At the DFT (PBEsol) level, cubic AgCuPdAl (F-43m, cubic) (on the lattice of AgCuPdSn) shows a density of states N(E) averaged over approximately EF ± 0.2 eV of 0.355 states/eV per atom, a ⟨vF⟩ of 10.32 10⁵ m/s, a polycrystalline shear modulus in the Voigt-Reuss-Hill approximation of 16.09 GPa, a Young's modulus E in the Hill approximation of 45.14 GPa, an elastic stiffness coefficient c11 of 79.30 GPa and an elastic stiffness coefficient c12 of 76.92 GPa. According to DFT (PBE), fluorite-type SiO2 (Fm-3m) has an atomic volume of 8.1 Å³/atom. In experiments on SiO2 (P3221), the volume is 12.55 Å³/atom (diffraction). At the DFT (PBE) level, rhombohedral Zn2HfSnO6 (R3, rhombohedral) (+1.6% biaxial strain in the (10-10) plane, other dimensions held) shows a strain energy of 4.663 meV atom⁻¹ and an average in-plane stress (tensile positive) of 4.243 GPa. According to DFT (LDA), cubic Sr2TiMnO6 (Fm-3m, cubic) (+3.6% shear strain between [001] and [110]) (remark: doubtful: the result may have an error that comes from the set-up or the analysis) has an effective mass of electrons of 0.49 m_0. At the DFT (LDA) level, hexagonal SrGa2 (P6/mmm, hexagonal) (+1.6% uniaxial strain along [1-100]) shows a density of states N(E) averaged over approximately EF ± 0.2 eV of 0.447 states/eV per atom, a ⟨vF⟩ of 5.401 10⁵ m/s, a strain energy of 2.360 meV atom⁻¹ and a uniaxial stress (+ tensile, − compressive) of 1.968 GPa. At the MACE-MPA-0 (machine-learned potential) level, zinc-blende AlP (F-43m, cubic) (-1.6% biaxial strain in the (111) plane) shows an atomic volume of 20.2 Å³/atom. According to DFT (PBEsol), Li4AuCuSb2 (R3m) (+1% biaxial strain in the (0001) plane) has a strain energy of 1.461 meV atom⁻¹ and an average in-plane stress (tensile positive) of 1.432 GPa. At the LDA (VWN) level, rhombohedral LiNaClBr (R3m, rhombohedral) shows a calculated band gap of 4.14 eV.